ordered MoSSe0.5Te0.5 [No. 156] / HSE03 / theoretical minimum direct band gap 1.388 eV
ordered Cs0.5Rb0.5O [No. 15] / evGW0@r2SCAN / theoretical minimum direct band gap 4.029 eV
TlSbP2S6 [No. 4] / GLLB-SC / theoretical minimum direct band gap 3.796 eV; vs lab value: band gap 2.34 eV (powder, diffuse reflectance)
SnSi3 [P3m1] / LAK (remark: doubtful: the gap is so narrow that the bands may be crossed or inverted) / theoretical minimum direct band gap 0.150 eV
CaTlO6I [No. 149], constrained to the BaTlO6I lattice / DFT-HSE06 / theoretical minimum direct band gap 3.001 eV / elastic modulus C11 62.18 GPa / elastic modulus C12 131.7 GPa / elastic modulus C13 -1.15 GPa / elastic modulus C33 48.64 GPa / elastic modulus C44 1.88 GPa
H2Ca2O3 [No. 164] / rev-vdW-DF2 / theoretical minimum direct band gap 3.825 eV
Cd4Zn4Se7Te [P3m1] / GW (G0W0 from r2SCAN) / theoretical minimum direct band gap 0.866 eV
carbon diselenide [No. 62], at a pressure of 2 GPa / B1WC / theoretical minimum direct band gap 2.819 eV
LaClAt2 [R3m], +1% biaxial strain in the (0001) plane / N12-SX / theoretical minimum direct band gap 2.944 eV / hole effective mass (harmonic mean over directions) 0.514 m0
smithsonite (ZnCO3) [R-3c] / DFT-PBEsol / theoretical minimum direct band gap 4.539 eV
Mg4SnSe5 [No. 166], [0001], [11-20] shear strain component = +3.38% / r2SCAN0 / theoretical minimum direct band gap 2.902 eV
B2PN [No. 38] / HSE12s / theoretical minimum direct band gap 1.885 eV / median optical transition energy E_med 4.765 eV
CuCd2GaS4 [I-42m] / DFT-HSE06 / theoretical minimum direct band gap 1.923 eV / hole effective mass (harmonic mean over directions) 0.776 m0
InGa2Al3As6 [No. 156], -0.8% uniaxial strain parallel to [11-20] / DD-r2SCANH / theoretical minimum direct band gap 1.401 eV
Sr4Hf3O10 [No. 139] / DFT-HSE06 / theoretical minimum direct band gap 5.548 eV
K2NiF4-type Ba2ZrO4, [001], [100] shear strain component = +4.5% / DFT-HSE06 / theoretical minimum direct band gap 4.784 eV / energy relative to the unstrained structure 5.090 meV atom⁻¹ / τ_shear 2.156 GPa